Calculated properties

strained cells' levels (r²SCAN, without spin-orbit coupling) run on CsInSb4 [C2], temperature: 600, bands: hse06, carriers: electrons, doping: 19 finished: electron DP constant = 1.9 eV
r²SCANh run on Cd2Sn2GeTe3SeS [P3m1] finished: calculated E_gap = 1.05 eV
r²SCAN+rVV10 run on tetragonal NbF4 (niobium fluoride) [I4/mmm, No. 139] finished: largest local moment = 0.41 Bohr magnetons, μ_0M_s = 0.00 T, FM stabilisation energy against the most favourable competing order = -96 meV per magnetic atom
r²SCAN+rVV10 run on cubic CdTeSe [P2_13, No. 198] finished: volume = 27.5 Å3/atom
r²SCAN+rVV10 run on rhombohedral CuCrS2 (copper chromium sulfide) [R-3m, No. 166] finished: largest local moment = 2.75 Bohr magnetons, μ_0M_s = 0.00 T, FM stabilisation energy against the most favourable competing order = -2 meV per magnetic atom [lab value: CuCrS2 (R3m): ordered moment 2.37 μB (for Cr, by neutron diffraction)]
DFT-r2SCAN run on tetragonal TaAlC2 (tantalum aluminum carbide) [I-42d, No. 122] finished: density = 7.29 g/cm^3, E_compound − E_competing phases = 344 meV/atom, cohesive energy per atom = 6.79 eV/atom
DFT-r2SCAN run on rhombohedral LuV(BO3)2 [R-3, No. 148] finished: B0 = 181 GPa
strained cells' stresses (r²SCAN) run on orthorhombic ScGeSbTe4 [Pnma, No. 62] finished: AMSET input longitudinal modulus = 37 GPa
r²SCAN+rVV10 run on triclinic BaPdSc4O4(OH)8 [P-1, No. 2] finished: volume = 9.6 Å3/atom
DFT-r2SCAN run on orthorhombic BaGa2Si4 (barium gallium silicide) [Fddd, No. 70], (001) surface plane finished: surface energy γ = 0.70 J m-2
DFT-HSE06 run on rhombohedral AlGe8As [R3m, No. 160] finished: calculated min. direct gap = 0.74 eV
DFT-r2SCAN run on cubic PtGe2 (platinum germanide) [Fm-3m, No. 225] finished: volume = 18.2 Å3/atom [lab value: PtGe2 (Pnnm): volume 17.39 Å³/atom (diffraction)]
DFT-r2SCAN run on cubic Mn-Fe compound MnFe3 [Fm-3m, No. 225] finished: shear modulus of elasticity = 33 GPa, Young's modulus E = 92 GPa
optB86b-vdW run on Rb5O [P-6] finished: formation energy = -0.56 eV/atom
DFT-HSE06 run on Pb2Se5 [P21212] finished: calculated E_gap = 1.55 eV
Boltzmann equation in PET-MAD, on a structure that the potential relaxed and DFT didn't run on sulvanite-type Cu3VSe4, temperature: 300, grain: 50 finished: average lattice thermal conductivity at 300 K for a grain size of 50 nm (BTE, machine-learning potential) = 2.30 W/m-K
DFT-r2SCAN run on hexagonal LiCaTa2O4F [P-6c2, No. 188] finished: formation energy = -2.89 eV/atom
DFT-r2SCAN run on rhombohedral Li2Zr3N4 (lithium zirconium nitride) [R-3m, No. 166], (11-20) surface plane finished: surface energy γ = 1.26 J m-2
DFT-HSE06 run on rhombohedral SrAlGeO3(BO3) [R-3, No. 148] finished: phonon thermal conductivity in the direction of highest conductivity at 300 K from HSE06 Boltzmann transport calculations = 10.10 W/m-K
r²SCAN+rVV10 run on cubic Hf-Bi compound Hf3Bi [Pm-3n, No. 223] finished: volume = 22.0 Å3/atom
DFT-HSE06 run on monoclinic Nb2O5 (niobium oxide) [C2, No. 5] finished: BTE-calculated a-axis lattice thermal conductivity κL at T = 300 K at the HSE06 level = 3.38 W/m-K, κph,b (300 K, HSE06 BTE) = 4.22 W/m-K, HSE06 lattice thermal conductivity κ_lat in the c direction at 300 K from the phonon Boltzmann equation = 1.81 W/m-K, mean free path above which phonons carry half of the heat at 300 K (Boltzmann transport, HSE06) = 8.4 nm, isotopically pure mean κL at 300 K (HSE06, BTE) = 3.41 W/m-K, relative contribution of four-phonon processes to the scattering of heat-carrying modes at 300 K, from the Boltzmann transport equation with HSE06 = 24.1 % [lab value: Nb2O5 (amorphous): thermal conductivity 1.1 W/(m K) (film, 298 K, after heating to 500 C, picosecond thermoreflectance), thermal conductivity 1 W/(m K) (film, 298 K, before heating, picosecond thermoreflectance)]
DFT-r2SCAN run on GaMo4Se4S4 [F-43m] finished: lowest optic-mode frequency ω_opt,min = 115 cm⁻¹
DFT-r2SCAN run on tetragonal Sc-Pd-Ga compound Sc2PdGa8 [P4/mmm, No. 123], (113) surface plane finished: surface energy γ = 0.88 J m-2
Boltzmann transport at a constant relaxation time (r²SCAN's bands fitted to HSE06's, with spin-orbit coupling) run on AuBr [F-43m] finished: power factor S²σ at optimal electron doping at 300 K for a relaxation time of 10 fs = 1.3 μW/(cm K²), peak thermoelectric power factor (PF) for electrons along the most favorable axis at 300 K with a constant relaxation time of 10 fs = 1.3 μW/(cm K²), power factor S²σ at optimal hole doping at 300 K for a relaxation time of 10 fs = 12.0 μW/(cm K²), maximum p-type power factor along the best axis at 300 K (τ = 10 fs) = 12.0 μW/(cm K²), n-type conductivity mass at 300 K and a doping level of 10²⁰ cm⁻³ = 0.24 mₑ, S (n-type, 10²⁰ cm⁻³, 300 K, constant τ) = -24 μV/K
r²SCANh, of the electrons alone, at long wavelengths run on orthorhombic Li3Ta3OS2F12 [Cmcm, No. 63] finished: birefringence = 0.169, optical refractive index = 1.509
DFT-r2SCAN run on monoclinic Hf-Zr-Ti-Pt compound HfZr2TiPt4 [Cm, No. 8] finished: B0 = 181 GPa
DD-r²SCANH with spin-orbit coupling run on tetragonal InSnSbO6 [P4_2nm, No. 102] finished: smallest vertical gap relative to the band gap Eg, both from DD-r2SCANH = 0.00 eV
DFT-r2SCAN run on Ir finished: magnetization M = 0.00 μ_B/atom
DFT-HSE06 run on monoclinic Hg2MoO4 (mercury molybdenum oxide) [P2/c, No. 13] finished: calculated E_gap = 2.62 eV
an optimally tuned hybrid (PBE-based) run on CsSrAsO3 [P213] finished: tuned SR EXX fraction = 36.2 %, WF spread Ω for the orbital used to tune the hybrid = 3.78 Å²
r²SCAN+rVV10 run on trigonal SnO (tin oxide) [P31c, No. 159] finished: shear modulus of elasticity = 24 GPa, Young's modulus E = 62 GPa
DFT-r2SCAN run on orthorhombic NaZnSnAs (sodium zinc tin arsenide) [P2_12_12_1, No. 19] finished: shear modulus of elasticity = 29 GPa, Young's modulus E = 71 GPa